Computed values

When Ba2ZrTiO6 (space group P4/mmm) is calculated with DFT-HSE06, the theoretical direct gap Eg,dir is 3.321 eV.
When GaInSSe (space group #160) (+1.6% (0001) biaxial strain, out-of-plane dimension fixed) is calculated with HSE06@PBE, the theoretical direct gap Eg,dir is 0.982 eV.
We ran DFT (LDA) on ZnCs3Br5 (space group #140) and found that its theoretical direct gap Eg,dir is 3.713 eV.
We ran DFT-HSE06 on a sheet of SnTiS4 and found that its theoretical direct gap Eg,dir is 1.652 eV.
When tetragonal CsPb2Cl5 (space group I4/mcm) (at 3 GPa) is calculated with PBE0, the theoretical direct gap Eg,dir is 5.598 eV.
We ran HSE03 on Cu2CsF3 (space group #63) and found that its theoretical direct gap Eg,dir is 2.291 eV.
We ran rSCAN on HfSi3O8 (space group #12) and found that its theoretical direct gap Eg,dir is 4.107 eV.
We ran DFT-PBE on SnHfZn2N4 (space group #7) (at 8 GPa) and found that its theoretical direct gap Eg,dir is 1.353 eV.
We ran HSE06@PBE on AlGaN2 (space group #156) ((0001) in-plane biaxial strain of +1.6%) and found that its theoretical direct gap Eg,dir is 3.961 eV.
When LuH3O3 (space group #173) (+3% (11-20) biaxial strain, out-of-plane dimension fixed) is calculated with DFT-PBEsol (remark: doubtful: a control may not isolate what it is meant to, or may not be quite as described), the theoretical direct gap Eg,dir is 3.492 eV.
When GeSi5N8 (space group I-4) (+1.5% biaxial strain in the (100) plane) is calculated with r²SCAN+D3(BJ)-ATM, the theoretical direct gap Eg,dir is 4.309 eV.
We ran PBE0@PBE on Zn5MgS6 (space group #8) (at 8 GPa) and found that its theoretical direct gap Eg,dir is 4.546 eV.
When GeHf2O6 (space group #5) ((100) in-plane biaxial strain of +1.2%) is calculated with DFT-PBE, the theoretical direct gap Eg,dir is 4.451 eV.
When GaAlIn2O6 (space group #8) ((001) in-plane biaxial strain of -0.8%) is calculated with DFT (LDA), the theoretical direct gap Eg,dir is 1.832 eV.
When SnGeSi2O8 (space group #47) (+3% (001) biaxial strain, out-of-plane dimension fixed) is calculated with PBE0@PBE, the theoretical direct gap Eg,dir is 3.869 eV.
We ran HSE06@PBE on Ga3InSeS3 (space group #156) and found that its theoretical direct gap Eg,dir is 1.903 eV.
We ran DFT-PBE on InYLi2O4 (space group #119) and found that its theoretical direct gap Eg,dir is 3.093 eV.
When a sheet of Zn2NCl is calculated with PBE0@PBE, the theoretical direct gap Eg,dir is 2.415 eV.
When GeSnO4 (space group #216) is calculated with DFT (LDA), the theoretical direct gap Eg,dir is 1.779 eV.
When AlGa2N3 (space group #8) is calculated with DFT-PBE, the theoretical direct gap Eg,dir is 2.598 eV. Experimentally, AlGa2N3 (alloy, P63mc) has a band gap of 4.09 eV (film, photoluminescence peak).
We ran AM05 on SnPbCa2O6 (space group #87) (at 6 GPa) and found that its theoretical direct gap Eg,dir is 1.259 eV.
When a sheet of molybdenum(IV) selenide (ΔL/L0 = +2.4% along the in-plane direction orthogonal to a shortest lattice vector, other dimensions clamped) is calculated with HSE03, the theoretical direct gap Eg,dir is 1.747 eV.
We ran DFT-PBE on CdZnS2 (space group P-4m2) and found that its theoretical direct gap Eg,dir is 1.368 eV.
We ran DFT (LDA) on Pb2SiGeN4 (space group #156) ((0001) in-plane biaxial strain of -1%) and found that its theoretical direct gap Eg,dir is 1.406 eV.